At the SevenNet-0 (machine-learned potential) level, Mg2TiGeO6 (C2/m) (1/1 superlattice) shows a Hill shear modulus of 53.54 GPa, a polycrystalline Young's modulus (Hill) of 143.7 GPa, a maximum zone-centre vibrational frequency of the computational cell of 682.4 cm-1, a polycrystalline Poisson's ratio ν (Hill average) of 0.342, a polycrystalline longitudinal sound velocity of 7.005 km/s and a speed of sound (shear waves, polycrystal) of 3.431 km/s.
At the MS2 level, RhAl2 (Fm-3m) shows a DOS within ~0.4 eV of E_F of 0.454 states/eV per atom.
According to MACE-MPA-0 (machine-learned potential), Rh2AlIn (Fm-3m) (1/1 superlattice) has a mean atomic volume of 15.3 Å³/atom.
At the SevenNet-l3i5 (machine-learned potential) level, Ni2AlSi2 (P-3m1) shows a formation energy from the elements of -0.48 eV atom⁻¹.
According to HSE06, V3Mo3Si2 (R32) (1 + 1 superlattice) has a formation energy from the elements of -0.55 eV atom⁻¹.
According to AM05+U, UOTe (P4/nmm) has a largest local magnetic moment (spin contribution) of 2.273 μ_B. In the lab, it shows an ordered moment of 2 μB (PbFCl type, for U).
According to PBEsol, AlGaS2Te (Imm2) (1 + 1 superlattice) (remark: doubtful: two programs disagree under PBEsol) has a directionally averaged hole effective mass (harmonic mean) of 0.625 m₀.
According to PBEsol, Co4LiGaGe2 (P4/nmm) (2/2 superlattice) has a density of 8.569 g/cc, an average nearest-neighbour interatomic distance of 2.401 Å, an a of 3.997 Å, a lattice parameter c of 11.10 Å, a mean separation ⟨d⟩ between gallium and its 8 closest neighbors of 2.433 Å and a mean separation ⟨d⟩ between lithium and its 8 closest neighbors of 2.433 Å.
According to PBEsol, TiN (P-62m) has a mean atomic volume of 10.3 Å³/atom. Experiment gives TiN (Fm-3m) a volume of 9.49 Å³/atom (diffraction).
According to PBEsol, Sr4Ag4AsPBi2 (P3m1) (1 + 1 superlattice) has a formation energy from the elements of -0.65 eV atom⁻¹.
At the PBEsol level, ZrTiGe2 (Pmma) shows a mean atomic volume of 17.1 Å³/atom.
According to MACE-MPA-0 (machine-learned potential), Mn5Co (Cmmm) has a mean atomic volume of 11.0 Å³/atom.
At the LAK level, TiCuAu (P6/mmm) (1/1 superlattice) (remark: doubtful: it includes the strain energy of another functional's geometry) shows a formation energy from the elements of -0.05 eV atom⁻¹.
At the LDA+SOC level, CePt4 (I4/mmm) shows a DOS within ~0.4 eV of E_F of 1.447 states/eV per atom.
At the r²SCAN level, cubic antiperovskite Ca3GeO (Pm-3m) shows a mean atomic volume of 21.0 Å³/atom. In the lab, Ca3GeO (Pm-3m) shows a volume of 21.14 Å³/atom (diffraction).
According to LAK, ZrTaNbN (P4mm) (1 + 1 superlattice) has a mean atomic volume of 16.0 Å³/atom.
At the SCAN+rVV10 level, HfPtCo4 (F-43m) shows a magnetization M of 1.11 μ_B/atom.
At the PBEsol level, Ca2VO3 (P-3m1) (remark: not the ground state) shows a computed band-gap energy of 0.00 eV.
According to MACE-MPA-0 (machine-learned potential), Ce2CuAgO2S2 (P2_1/m) (2/2 superlattice) has a bulk modulus K of 84 GPa.
At the HSE12s level, Co4Ni4N (I4/mmm) (1/1 superlattice) shows a largest local magnetic moment (spin contribution) of 2.170 μ_B.
At the LDA level, an ultrathin sheet of InSb2Se (parallel bilayer, Sb-on-Se stacking) (remark: doubtful) shows an electron work function of 5.31 eV.
According to PET-MAD-S 1.6 (machine-learned potential), C15 LaOs2 has a mean atomic volume of 19.1 Å³/atom. Experiment gives it a volume of 19.29 Å³/atom (diffraction).
According to HSE06, TaNbAl6 (P4/nmm) (2 + 2 superlattice) has a Θ_D (elastic) of 587.8 K.
According to LDA, MgCoNiIn (F-43m) has a mean atomic volume of 13.4 Å³/atom.
At the r2SCAN+rVV10 level, an ultrathin sheet of Mn2SSe2 (bilayer, 180° twist, Se on top of Se) shows a DOS within ~0.2 eV of E_F of 0.267 states/eV per atom, a spin polarization P close to the Fermi level of 99.98 %, a largest local magnetic moment (spin contribution) of 4.016 μ_B and an adhesion energy between the two layers of 0.236 J m⁻².
According to PBEsol, MgTaPtAu (P4/mmm) (2 + 2 superlattice) has a formation energy from the elements of -0.51 eV atom⁻¹.
At the rVV10 level, ZrTiSe2S2 (Cm) (1 + 1 superlattice) shows a mean atomic volume of 22.9 Å³/atom.
According to PET-OMat-S (machine-learned potential), Ag2Sb2TeSe (Pmc2_1) (1/1 superlattice) has a mean atomic volume of 32.0 Å³/atom.
According to MS2, ScNi4Zn (F-43m) (remark: doubtful: it includes the strain energy of another functional's geometry) has a formation energy from the elements of -0.36 eV atom⁻¹.
At the r²SCAN level, Ti2CoAl2 (I4mm) shows a DOS within ~0.4 eV of E_F of 0.749 states/eV per atom.
According to PET-OMAD-S (machine-learned potential), MgYCuAs2 (P3m1) has a bulk modulus K of 73 GPa.
At the r²SCAN level, Nb4PdIn (Cmmm) shows a formation energy from the elements of -0.22 eV atom⁻¹.